Simulation summary

Within GW (G0W0 from PBE), w-BN (space group P63mc) is found to have a calculated direct band gap of 10.25 eV. In experiments on BN (hexagonal (layered), P63/mmc), the smallest direct gap is 6.42 eV (film, 300 K, photocurrent excitation spectroscopy).
TiHfO₄ (space group Pmc2₁) ((100)-plane biaxial strain: +0.75%) was studied in DFT (PBEsol), where its calculated direct band gap equals 3.092 eV.
HfZrSe4 (space group C2/m) (+1.5% biaxial strain in the (100) plane, other dimensions held) was studied in HSE06@PBE (remark: doubtful: the step to a band edge, which was taken from another method's bands, may not hold here), where its calculated direct band gap equals 1.075 eV.
1T-HfS2 (space group P-3m1) (+3% biaxial strain in the (0001) plane, other dimensions held) was studied in GW (G0W0 from LDA), where its calculated direct band gap equals 2.911 eV.
Within HSE06+D3(BJ)-ATM, Ga₂PN (space group P4̄m2) (2 GPa) is found to have a calculated direct band gap of 0.333 eV.
Within PBE+D3(BJ), AlAgS₂ (space group P3m1) (-1% axial strain in the [11̄00] direction) is found to have a calculated direct band gap of 1.773 eV. When unstrained AlAgS2 (I-42d) is measured, the band gap is 3.13 eV (single crystal, room-temperature gap).
Within GFN1-xTB (tight binding), PbSi6C7 (space group R3m) is found to have a calculated direct band gap of 2.283 eV.
Li₁₆Sb₂N₈O (space group R3̄) (6 GPa) was studied in PBE0@PBE, where its calculated direct band gap equals 4.583 eV.
LaCaBaAsO₆ (space group F4̄3m) was studied in HSE06@PBE, where its calculated direct band gap equals 5.189 eV.
AlCl₃ (space group C2/m) (2 GPa) was studied in GW (G0W0 from PBE), where its calculated direct band gap equals 7.689 eV.
Sc₂InYO₆ (space group R32) (8 GPa) was studied in DFT (PBE), where its calculated direct band gap equals 2.347 eV.
Within PBEsol0, FeLi₂O₃ (space group Cmc2₁) ((100)-plane biaxial strain: -1%) (remark: doubtful: the step to a band edge, which was taken from another method's bands, may not hold here) is found to have a calculated direct band gap of 2.970 eV.
A sheet of WTe₂ was studied in DFT-LDA, where its calculated direct band gap equals 1.246 eV.
Within HSE06@PBE, TlBiTe2 (space group R-3m) is found to have a calculated direct band gap of 0.692 eV.
FeSr₂H₆ (space group Fm3̄m) was studied in HSE06 hybrid DFT, where its calculated direct band gap equals 3.794 eV.
Within r2SCAN meta-GGA, 4H-SiC ((0001)-plane biaxial strain: -2.4%) is found to have a calculated direct band gap of 3.692 eV. Measurements on unstrained SiC (3C, F-43m) find a smallest direct gap of 6.0 eV (298 K).